Calculated properties

With DFT-HSE06, we obtain for magnesium orthotellurate in R-3 a calculated smallest direct band-gap energy E_g,dir of 5.34 eV. Calculations on the lithium uranium oxide Li4UO5 in I4/m with DFT-HSE06 yield a calculated smallest direct band-gap energy E_g,dir of 4.11 eV. Calculations on Rb2Na2Sn2Sb2BrCl in R3m with HSE06+D3 yield a calculated smallest direct band-gap energy E_g,dir of 1.23 eV and an energy relative to competing phases of 27 meV atom⁻¹. With DFT-HSE06, we obtain for the silver cadmium tin telluride Ag2CdSnTe4 in Pc a calculated smallest direct band-gap energy E_g,dir of 0.85 eV. As measured, HfTiO4 (orthorhombic, Pbcn) has an optical gap of 3.42 eV (film, as deposited, indirect allowed transition, XPS Hf:Ti 0.48:0.52, optical absorption). With DFT-HSE06, we obtain for hafnium titanate in P-1 a calculated smallest direct band-gap energy E_g,dir of 5.05 eV and a calculated band-gap energy (incl. SOC) of 4.91 eV. Experimentally, SnO2 (P42/mnm) has a band gap of 3.5 eV (n-type electrode). With DFT-HSE06, we obtain for rutile stannic oxide in P4_2/mnm a calculated smallest direct band-gap energy E_g,dir of 2.82 eV. With DFT-HSE06, we obtain for intermetallic Rb2Pt in Pn-3m a calculated smallest direct band-gap energy E_g,dir of 1.82 eV and a calculated band-gap energy (incl. SOC) of 1.21 eV. Calculations on Sn7Al2Pt3Lu4Dy6Ce2O42 in P-3m1 with DFT-HSE06 (remark: 4f levels left out) yield a calculated smallest direct band-gap energy E_g,dir of 1.99 eV. Calculations on PbLuCuSe2S in Pnma with DFT-HSE06 yield a calculated smallest direct band-gap energy E_g,dir of 2.20 eV, a calculated band-gap energy (incl. SOC) of 1.55 eV, a density ρ of 7.64 g/cm^3 and an energy relative to competing phases of 25 meV atom⁻¹. With DFT-HSE06, we obtain for the gold aluminum rhodium oxide Au2AlRhO4 in P-3m1 a calculated smallest direct band-gap energy E_g,dir of 2.84 eV and a calculated band-gap energy (incl. SOC) of 1.88 eV. Calculations on CuKSb2Te4 in R3m with r²SCANh yield a calculated smallest direct band-gap energy E_g,dir of 0.95 eV, a density ρ of 5.55 g/cm^3 and an energy relative to competing phases of 48 meV atom⁻¹. Experiment gives Lu2O2S (P-3m1) an optical gap of 4.48 eV (at an unstated temperature, by diffuse reflectance, on a powder). With r²SCAN+rVV10, we obtain for lutetium oxysulfide in P-3m1 a calculated smallest direct band-gap energy E_g,dir of 3.52 eV. Calculations on Be4HgTeSe3 in P3m1 with DFT-HSE06 yield a calculated smallest direct band-gap energy E_g,dir of 2.05 eV. Calculations on the indium gallium telluride InGaTe5 in I-4 with DFT-HSE06 yield a calculated smallest direct band-gap energy E_g,dir of 1.54 eV and a calculated band-gap energy (incl. SOC) of 1.46 eV. Calculations on SnP2O7 in P63/m with DFT-HSE06 yield a calculated smallest direct band-gap energy E_g,dir of 6.28 eV, a density ρ of 3.45 g/cm^3 and an energy relative to competing phases of -84 meV atom⁻¹. Calculations on the cadmium zinc telluride CdZnTe2 in I-42d with HSE06+D3 yield a calculated smallest direct band-gap energy E_g,dir of 2.00 eV, a calculated band-gap energy (incl. SOC) of 1.70 eV, a density ρ of 5.93 g/cm^3 and an energy relative to competing phases of 4 meV atom⁻¹. With DFT-HSE06, we obtain for CsLaTe2 in R-3m a calculated smallest direct band-gap energy E_g,dir of 2.73 eV. With DFT-HSE06, we obtain for Li6C3Cl2 in Pbca a calculated smallest direct band-gap energy E_g,dir of 3.47 eV, a density ρ of 1.71 g/cm^3 and an energy relative to competing phases of 34 meV atom⁻¹. With DFT-HSE06, we obtain for La3YO6 in R-3 a calculated smallest direct band-gap energy E_g,dir of 5.40 eV, a calculated band-gap energy (incl. SOC) of 5.37 eV, a density ρ of 5.75 g/cm^3 and an energy relative to competing phases of 1 meV atom⁻¹. With r²SCAN+rVV10, we obtain for alpha-germanium monotelluride in R3m a calculated smallest direct band-gap energy E_g,dir of 0.71 eV. With DFT-HSE06, we obtain for the silver hafnium oxide Ag2HfO3 in R3c a calculated smallest direct band-gap energy E_g,dir of 2.59 eV. Calculations on the copper gallium chromium oxide Cu3Ga2CrO6 in P6_3/mcm with r²SCAN+U yield a calculated smallest direct band-gap energy E_g,dir of 2.08 eV. Experiment gives Ga2ZnGeN4 (alloy, P63mc) a band gap of 3.02 eV. Calculations on Ga2ZnGeN4 in Pmn2_1 with DFT-r2SCAN yield a calculated smallest direct band-gap energy E_g,dir of 2.32 eV. As measured, LaOI (P4/nmm) has a band gap of 4.82 eV (powder, diffuse reflectance). Calculations on lanthanum oxyiodide in P4/nmm with DFT-HSE06 yield a calculated smallest direct band-gap energy E_g,dir of 4.59 eV and a calculated band-gap energy (incl. SOC) of 4.24 eV. With DFT-HSE06, we obtain for Hf4Y2NaC2N5 in R-3m a calculated smallest direct band-gap energy E_g,dir of 1.66 eV. With DFT-r2SCAN, we obtain for CaZnAlSbO6 in P42/n a calculated smallest direct band-gap energy E_g,dir of 3.41 eV. Calculations on W2AlLiSi3N8 in P6_3/mmc with DFT-HSE06 yield a calculated smallest direct band-gap energy E_g,dir of 2.65 eV and a calculated band-gap energy (incl. SOC) of 2.57 eV. Calculations on arsenic(II) sulfide in C2/c with DFT-HSE06 yield a calculated smallest direct band-gap energy E_g,dir of 2.53 eV. With DFT-HSE06, we obtain for Cu4Si5S8 in I-4 a calculated smallest direct band-gap energy E_g,dir of 3.06 eV, a density ρ of 2.40 g/cm^3 and an energy relative to competing phases of 65 meV atom⁻¹. Calculations on Sr2MgNiMn4O12 in C2/m with DFT-HSE06 yield a calculated smallest direct band-gap energy E_g,dir of 3.41 eV. Calculations on LaCuZnP2 in P3m1 with DFT-HSE06 yield a calculated smallest direct band-gap energy E_g,dir of 1.34 eV. Calculations on the magnesium gallium oxide Mg5Ga6O14 in P-1 with HSEsol yield a calculated smallest direct band-gap energy E_g,dir of 4.83 eV, a density ρ of 5.20 g/cm^3 and an energy relative to competing phases of 36 meV atom⁻¹.